V$_{3}$TiO$_{8}$ (Cm), -2.4% biaxial strain parallel to (001) by PET-OMat-S (machine-learned potential) -> volume 11.9 Å3/atom
Al$_{2}$CS (R3m), -2.4% biaxial strain parallel to (0001) by PBE+D3 (remark: doubtful) -> hole effective mass (harmonic mean over directions) 0.503 m_0
Ag$_{2}$S (silver sulfide) (Cmcm), -0.5% biaxial strain parallel to (001) by MACE-MPA-0 (machine-learned potential) (remark: doubtful: it relaxed to a cell whose proportions differ from the given one's by over 8%) -> volume 22.9 Å3/atom; vs experimental value: unstrained Ag2S (P21/c): volume 17.97 Å³/atom (diffraction)
GaInO$_{3}$ (C2/m) by DFT (PBEsol) -> mean first-shell distance ⟨R⟩ for the O site 2.073 Å
α-quartz silica (P3$_{2}$21) by r2SCAN+D3(BJ)-ATM -> volume 12.4 Å3/atom; vs experimental value: volume 12.56 Å³/atom (diffraction)
RuTiO$_{3}$ (R3c), -3% biaxial strain parallel to (0001) by DFT (PBEsol) -> volume 9.7 Å3/atom
ferroelectric lithium tantalate, +2.4% biaxial strain parallel to (0001) by DFT (PBE) (remark: doubtful) -> m$_{e}$* 1.01 m_0
VCoSi (F-43m) by AM05 (remark: without LO-TO splitting) -> highest-frequency Γ mode without LO–TO splitting 382 cm-1
Cu$_{2}$AsCl (P3m1), +2% biaxial strain parallel to (0001) by SCAN -> computed band-gap energy 0.00 eV
SnGe (R$\bar{3}$m) by PET-OMAD-S (machine-learned potential) -> ΔH$_{f}$ 0.10 eV atom⁻¹
CaCH$_{2}$O$_{3}$Cl (C2/m), -1% biaxial strain parallel to (001) by DFT (PBEsol) -> strain energy per atom 1.297 meV per atom, average in-plane normal stress (+ tensile, − compressive) -1.530 GPa
L12 Ru$_{3}$Nb, -2.4% biaxial strain parallel to (001) by CHGNet 0.3.0 (machine-learned potential) -> softest optical mode frequency at q = 0 (negative if unstable) -29.20 cm-1
TaNb$_{2}$Hf$_{2}$C$_{5}$ (R3m) by LAK -> computed band-gap energy 0.00 eV
ZnSiS$_{3}$ (R3c), +1% axial strain in the [0001] direction by PBE+D3 -> computed band-gap energy 0.35 eV
Ag2AuSn (Pmm2), on the lattice of Ag2CuSn by DFT (PBEsol) -> DOS within ~0.2 eV of E$_{F}$ 0.250 states/eV per atom
Bi2FeAlO6 (R3, #146), -2% biaxial strain parallel to (0001) by DFT (PBEsol) (remark: not the ground state) -> lattice strain perpendicular to the (0001) planes 1.470 %
PdSeS (P2$_{1}$/c), +0.5% axial strain in the [001] direction by rVV10 -> volume 21.4 Å3/atom
SnSi$_{7}$C$_{8}$ (P3m1) by RPBE -> computed lowest direct bandgap 2.398 eV
SnSi$_{4}$C$_{5}$ (P3m1), +1% biaxial strain parallel to (11$\bar{2}$0) by GFN1-xTB (tight binding) (remark: without LO-TO splitting) -> highest-frequency Γ mode without LO–TO splitting 841 cm-1
LiAgF2 (Cm) by DFT (PBEsol) (remark: doubtful: the differences between the cells may be largely numerical noise or rounding) -> m$_{e}$* 0.74 m_0
3R-molybdenum diselenide by PBE+D3(BJ) -> static dielectric constant ε$_{0}$ 15.1; vs experimental value: MoSe2 (2H, P63/mmc): static permittivity 17.8 (in the basal plane, infrared reflectivity)
β-TaNO (P21/c), -4.5% biaxial strain in the (001) plane by DFT (PBE) -> m$_{e}$* 0.56 m_0
WTaP2I2 (P-6m2) by DFT (PBE) (remark: doubtful: it includes the strain energy of another functional's geometry) -> ΔH$_{f}$ 0.31 eV atom⁻¹
HfZrO$_{4}$ (HZO) (P2$_{1}$/c) by DFT (PBEsol) -> minimum first-shell distance around Zr 2.094 Å, maximum distance from Zr to its first-shell neighbors 2.102 Å
MoWTe$_{4}$, isolated sheet, +1% in-plane biaxial strain by HSE06@PBE -> E$_{vac}$ − E$_{CBM}$ 3.34 eV
NbHfS$_{4}$, isolated sheet, +2% in-plane biaxial strain by DFT (PBEsol) -> mean distance to the closest neighbouring atom 2.491 Å, separation of the outermost nuclei along the surface normal 2.954 Å, minimum first-shell distance around Nb 2.480 Å, maximum distance from Nb to its first-shell neighbors 2.490 Å
MoCoBa$_{2}$O$_{6}$ (Fm$\bar{3}$m) by r2SCAN meta-GGA -> volume 13.1 Å3/atom; vs experimental value: volume 13.22 Å³/atom (diffraction)
Co3Pb2 (R-3m) by DFT (PBEsol) -> DOS within ~0.2 eV of E$_{F}$ 1.347 states/eV per atom, DOS spin polarization near E$_{F}$ -59.05 %, highest spin moment of any atom 1.266 Bohr magnetons
Pb2HfTiO6 (P21/c) by DFT (PBEsol) (remark: without LO-TO splitting) -> highest-frequency Γ mode without LO–TO splitting 807 cm-1
AlInSb$_{2}$ (P$\bar{4}$m2), +1.6% axial strain in the [001] direction by DFT (PBEsol) -> volume 31.7 Å3/atom
NiCoFe (I4mm) by r2SCAN meta-GGA (remark: doubtful: it includes the strain energy of another functional's geometry) -> ΔH$_{f}$ -0.06 eV atom⁻¹
AlYSc$_{2}$N$_{4}$ (P4/mmm) by PET-OMat-S+D3(BJ) (machine-learned potential) -> volume 11.5 Å3/atom